Computed values

HSE06 hybrid DFT predicts that SrPbTi2O6 (P4/mmm, tetragonal) (same cell size and shape as SrPbSn2O6) has a calculated electronic band gap of 3.06 eV. Experimentally, Pb0.5Sr0.5TiO3 (alloy) has an optical gap of 3.55 eV (film).
SCAN predicts that WSSe (R3m, rhombohedral) (+0.75% (0001) biaxial strain) has a calculated electronic band gap of 0.96 eV. When WSSe (R3m) is measured, the optical gap is 1.77 eV (film, 1 layer, 295 K, micro-photoluminescence peak).
r²SCANh gives titanium orthosilicate (F-43m, cubic) (relaxed from F-43m) a calculated electronic band gap of 5.49 eV.
HSE06@PBE gives ordered Sn1.5Ge0.5SiN4 (Pm, monoclinic) (-1.5% (001) biaxial strain) a calculated electronic band gap of 2.68 eV.